{"compound": "zinc-blende gallium phosphide", "space_group": "F4̄3m", "method": "PET-MAD-S 1.6 (machine-learned potential)", "remark": "without LO-TO splitting", "highest-frequency Γ mode without LO–TO splitting [cm⁻¹]": 351, "experiment": "highest zone-centre phonon = 367.3 cm⁻¹ (zinc blende, 300 K, Raman scattering)"}